Calculated properties

At the r²SCAN level, Li5NiNb6O18 (P3) shows a density of 4.89 g/cm³, an energy relative to the most stable decomposition products of 39 meV per atom, a cohesive energy of 6.08 eV atom⁻¹ and a Fermi-level density of states of 0.13 per eV per atom.

According to HSEsol, Mg4Cd12Te15Se (R3m) has a volume of 33.4 Å3/atom.

At the r²SCAN level, ScHf44B90 (Cmmm) shows a magnetization M of 0.00 Bohr magnetons per atom.

According to r²SCAN, tetragonal MgF2 (no spin) has an enthalpy of formation of -3.83 eV atom⁻¹. Experiment gives MgF2 (P42/mnm) a formation enthalpy of -1124 kJ/mol (298 K, fluorine bomb calorimetry).

At the r²SCAN level, CsAs3O8 (C2/c) shows an enthalpy of formation of -1.45 eV atom⁻¹.

According to r²SCAN, the Li4MgHg(001) surface (P21/m) (remark: on (001), N next to Li, H to Hg and Li) has a NH3 dissociation barrier relative to the adsorbed molecule at the r2SCAN level of 1.00 eV, an E_a(NH3(g) dissociative adsorption, r2SCAN) of 0.17 eV and a r²SCAN transition state energy for dissociative chemisorption of NH3 of 0.173 eV.

According to GGA-PBEsol, the Zr2Ni3Si(11-21) surface (P63/mmc) (no spin) has a surface energy per unit area of 2.32 J/m^2.

At the r²SCAN level, the zircon-type TaBO4(101) surface shows an electron affinity χ from a semilocal functional of 3.31 eV and an ionisation potential from a semi-local functional of 7.36 eV.

According to r²SCAN, Fe2RhB2 (P4/mbm) has an enthalpy of formation of -0.17 eV atom⁻¹.

At the r²SCAN level, ZnBeSi2N4 (Pc) shows an interband spacing to the next-higher band at the electron band edge of 1.33 eV, a minimum splitting between the top two valence bands near the VBM of 0.00 eV, a m_h* along the lightest direction of 0.85 mₑ, a largest principal effective mass of holes of 3.79 mₑ, an energy separation between the VBM and the opposite-spin valence band edge of 0.00 eV and an energy separation between the highest and second-highest valence bands at the VBM k-point of 0.01 eV.

At the r2SCAN+U level, Ca2V2O7 (C2/m) shows a calculated energy gap of 3.63 eV. In experiments on Ca2V2O7 (P-1), the band gap is 2.67 eV (powder, UV-visible absorption edge).

At the a hybrid's calculation of manganese's light (HSE06 ΔSCF on r2SCAN+U's structure, scaled to measurement) level, Tl2Mg3Cl8 (C2/m) shows a Mn²⁺ photoluminescence (PL) energy of 1.982 eV.